{"compound": "scheelite-type barium tungsten oxide", "method": "r²SCAN", "mean atomic volume [Å³ per atom]": 16.8}
{"compound": "rhombohedral Ba₂SrTeO₆", "space_group": "R3̄", "method": "HSEsol", "mean atomic volume [Å³ per atom]": 15.4}
{"compound": "rhombohedral CsRbSn₂O₃", "space_group": "R3̄m", "method": "HSE06+D3", "mean atomic volume [Å³ per atom]": 23.5}
{"compound": "antiperovskite Ni₃InN", "method": "PBEsol", "mean atomic volume [Å³ per atom]": 11.1}
{"compound": "rhombohedral LaAgAl₂", "space_group": "R3̄m", "method": "r²SCAN", "mean atomic volume [Å³ per atom]": 21.2}
{"compound": "tetragonal CoRu₆In", "space_group": "P4/mmm", "method": "r²SCAN", "mean atomic volume [Å³ per atom]": 14.0}
{"compound": "cubic Pr₁₂Ni₆Cd", "space_group": "Im3̄", "method": "r2SCAN+rVV10", "mean atomic volume [Å³ per atom]": 26.6}
{"compound": "orthorhombic KNaS₃", "space_group": "Cmc2₁", "method": "r2SCAN+rVV10", "mean atomic volume [Å³ per atom]": 24.7}
{"compound": "monoclinic Pr₃CoC₄", "space_group": "C2/m", "method": "r²SCAN", "mean atomic volume [Å³ per atom]": 16.4}
{"compound": "tetragonal CdGa₂SnAs₄", "space_group": "I4̄2m", "method": "HSE06+D3", "mean atomic volume [Å³ per atom]": 24.5}
{"compound": "AlVO4", "space_group": "P-1", "method": "r²SCAN", "mean atomic volume [Å³ per atom]": 11.8}
{"compound": "FeBe3", "space_group": "Pm-3m", "method": "r²SCAN", "mean atomic volume [Å³ per atom]": 8.5}
{"compound": "hcp copper", "system": "no spin", "method": "r2SCAN+rVV10", "mean atomic volume [Å³ per atom]": 11.3, "measured": "Cu (Fm-3m): volume = 11.60 Å³/atom (diffraction)"}
{"compound": "monoclinic Bi₂OS₂", "space_group": "C2/m", "method": "r2SCAN+D4", "mean atomic volume [Å³ per atom]": 23.5}
{"compound": "triclinic Bi₁₂Ta₃ReO₂₈", "space_group": "P1", "method": "r²SCAN", "mean atomic volume [Å³ per atom]": 14.9}
{"compound": "monoclinic strontium tungsten oxide", "space_group": "P2₁/c", "method": "r2SCAN+rVV10", "mean atomic volume [Å³ per atom]": 14.6}
{"compound": "Li2CuSn", "space_group": "F-43m", "method": "r2SCAN+rVV10", "mean atomic volume [Å³ per atom]": 15.1, "measured": "volume = 15.49 Å³/atom (diffraction)"}
{"compound": "monoclinic AgCd₈Sb₁₅", "space_group": "C2", "method": "r2SCAN+rVV10", "mean atomic volume [Å³ per atom]": 31.0}
{"compound": "SrCeCu2Ge2", "space_group": "P-3m1", "method": "r²SCAN", "mean atomic volume [Å³ per atom]": 21.5}
{"compound": "hexagonal CaNi₄C", "space_group": "P6/mmm", "method": "r²SCAN", "mean atomic volume [Å³ per atom]": 12.0}
{"compound": "trigonal HfMn₃", "space_group": "P3m1", "method": "r²SCAN", "mean atomic volume [Å³ per atom]": 15.6}
{"compound": "tetragonal Ga₂GeTe", "space_group": "I4̄2d", "method": "HSE06", "mean atomic volume [Å³ per atom]": 26.8}
{"compound": "LiMgPdGa", "space_group": "F-43m", "method": "r²SCAN", "mean atomic volume [Å³ per atom]": 15.0}
{"compound": "tetragonal LiTaPd₆", "space_group": "P4/mmm", "method": "r²SCAN", "mean atomic volume [Å³ per atom]": 14.8}